{"formula": "NbTaC2", "sg": "P-6m2", "xc": "PET-OMat-S (machine-learned potential)", "min. optical phonon freq. at Γ (imag. as negative) [cm⁻¹]": 122.0}
{"formula": "AlScGaInO6", "sg": "R3", "case": "under uniaxial strain of -1% in the [0001] direction", "xc": "PBEsol", "E(ε) − E(0) [meV/atom]": 0.771, "uniaxial stress (+ tensile, − compressive) [GPa]": -2.293}
{"formula": "ceria (ceric oxide)", "case": "uniaxial ε_[110] = +2%, ε⊥ = 0", "xc": "PBE", "min. optical phonon freq. at Γ (imag. as negative) [cm⁻¹]": 234.0}
{"formula": "cubic caesium tin bromide", "xc": "PBEsol", "unit-cell edge length a [Å]": 5.783, "volumetric mass density [g cm⁻³]": 4.218, "⟨dNN⟩ [Å]": 3.131, "measured": "a = 5.796 Å (cubic perovskite, synchrotron powder XRD)"}